Computed values

Q: What does HISS give for orthorhombic Ir2RhCo2 intermetallic in No. 63 (remark: doubtful: the cell isn't fully relaxed)?
A: The mean atomic volume is 14 Å³/atom.

Task: estimate the DFT (PBEsol) result for hexagonal Ca3ZnAl3In2 intermetallic in No. 189.
Answer: mean atomic volume 23 Å³/atom

Task: estimate the DFT (LDA) result for Co2PdSi2 in P4/mbm.
Answer: mean atomic volume 11 Å³/atom

Task: estimate the DFT (r2SCAN) result for trigonal ordered Ga0.25Al0.75As0.75Sb0.25 in No. 156 (+1.2% isotropic strain within the (0001) plane).
Answer: mean atomic volume 25 Å³/atom

Task: estimate the PET-MAD-S 1.6 (machine-learned potential) result for RaCaSe2 in R-3m.
Answer: mean atomic volume 33 Å³/atom

Task: estimate the SevenNet-0 (machine-learned potential) result for Mo2Pd5Ir in Amm2.
Answer: mean atomic volume 15 Å³/atom

Task: estimate the SevenNet-0 (machine-learned potential) result for rhombohedral magnesium scandium hafnium oxide MgSc2HfO6 in No. 146.
Answer: mean atomic volume 12 Å³/atom

Task: estimate the DFT (r2SCAN) result for tetragonal barium cobalt platinum phosphide BaCoPtP2 in No. 119.
Answer: mean atomic volume 20 Å³/atom

Q: What does hybrid DFT (HSE06) give for hexagonal LaRh2Zn3 intermetallic in No. 191?
A: The mean atomic volume is 18 Å³/atom.

In the lab, NbCr2 (Fd-3m) shows a volume of 14.13 Å³/atom (diffraction).
Q: What does DFT (r2SCAN) give for cubic Laves phase NbCr2?
A: The mean atomic volume is 14 Å³/atom.

Q: What does DFT (r2SCAN) give for rhombohedral potassium iridium sulfide KIrS2 in No. 160?
A: The mean atomic volume is 20 Å³/atom.

Task: estimate the PET-MAD-S 1.6 (machine-learned potential) result for triclinic BaAg2SnS3Se in No. 1.
Answer: mean atomic volume 26 Å³/atom

Task: estimate the DFT (r2SCAN) result for tetragonal molybdenum zirconium nitride Mo4ZrN4 in No. 87.
Answer: mean atomic volume 11 Å³/atom

Task: estimate the HISS+SOC result for Cu2CdSiS2Te2 in Fmm2.
Answer: mean atomic volume 23 Å³/atom

Q: What does vdW-DF give for tetragonal CdSiN2 in No. 122 (at 10 GPa)?
A: The mean atomic volume is 12 Å³/atom.

Q: What does r²SCAN+rVV10 give for Mn6Mo2W in Fmmm (remark: doubtful)?
A: The mean atomic volume is 14 Å³/atom.

Q: What does DFT (LDA) give for hexagonal ordered CsZnAs0.5Sb0.5 in No. 187?
A: The mean atomic volume is 31 Å³/atom.

Task: estimate the DFT (r2SCAN) result for AgGa2PTe2 in I-4m2.
Answer: mean atomic volume 27 Å³/atom

Task: estimate the EAM (force field) result for AgTaPt2 in Pmm2.
Answer: mean atomic volume 17 Å³/atom

Q: What does optB88-vdW give for monoclinic strontium lutetium tungsten oxide Sr2LuWO6 in No. 12?
A: The mean atomic volume is 14 Å³/atom.

Q: What does vdW-DF-cx give for Na2LiSb in F-43m?
A: The mean atomic volume is 23 Å³/atom.

Q: What does DFT (LDA) give for trigonal Cd5HgSe4Te2 in No. 156?
A: The mean atomic volume is 30 Å³/atom.

Task: estimate the PET-OMat-S (machine-learned potential) result for orthorhombic ordered In0.8Al0.2P0.6Sb0.4 in No. 44.
Answer: mean atomic volume 29 Å³/atom

Task: estimate the MS-PBEl result for Heusler VRu2Ga.
Answer: mean atomic volume 13 Å³/atom